According to DFT (PBE), CsCr₂S₂ (space group I4/mmm, tetragonal) has a calculated VBM–CBM gap of 0.00 eV.
At the HSE06 hybrid DFT level, BiSnSbO₆ (space group P312, trigonal) shows a calculated VBM–CBM gap of 3.45 eV. Experimentally, BiSnSbO6 (cubic pyrochlore, Fd-3m) has a band gap of 2.83 eV (powder, UV-vis diffuse reflectance).
At the HSE06 hybrid DFT level, RbKS (space group Pnma, orthorhombic) shows a calculated VBM–CBM gap of 3.40 eV.
At the r2SCAN meta-GGA level, TaOsGe (space group Pnma, orthorhombic) shows a calculated VBM–CBM gap of 0.00 eV.